First-principles data

* zinc-blende indium antimonide [F-43m], ε_[001] = -1.2%, uniaxial: mBJ theoretical band gap Eg 0.26 eV; vs experiment: unstrained InSb (sphalerite, F-43m): band gap = 0.18 eV (at Γ)
* sodium titanium oxide (Na2TiO3) [Imm2]: PET-MAD-S 1.6 (machine-learned potential) arithmetic mean of the Voigt and Reuss shear moduli 48.98 GPa, E_Hill 118.2 GPa, νH 0.206, vL (polycrystal) 6.265 km s⁻¹, vt (polycrystal) 3.812 km s⁻¹, θD^el 553.1 K
* ordered Si0.5Ge0.5 [P3m1]: HSE06 theoretical band gap Eg 0.94 eV; vs experiment: Si0.5Ge0.5 (alloy, amorphous): optical gap = 1.43 eV (film, hydrogenated a-Si,Ge:H, about 50 at.% Ge, magnetron sputtered, Tauc plot)
* zinc-blende magnesium selenide [F-43m], biaxial ε∥ = +1.2%, (001) plane: r2SCAN mean atomic volume 26.4 Å³ per atom
* MgYZn4 intermetallic [P6/mmm]: MACE-MPA-0 (machine-learned potential) mean atomic volume 18.8 Å³ per atom
* GaOCl [Pmmn]: DD-RSH-CAM+SOC theoretical band gap Eg 6.96 eV
* barium bismuth niobium oxide (Ba2BiNbO6) [R-3], biaxial ε∥ = -2%, (0001) plane: r2SCAN+D3(BJ)-ATM theoretical band gap Eg 2.31 eV; vs experiment: Ba2BiNbO6 (double perovskite, R-3): band gap = 2.8 eV (film, 300 K, UV-vis-NIR absorption)
* CoPt2Ni intermetallic [P4/mmm]: HSE06 (remark: doubtful: the run may have ended in a false, metastable or unconverged electronic or spin state; without LO-TO splitting) ω_max(Γ) 237 1/cm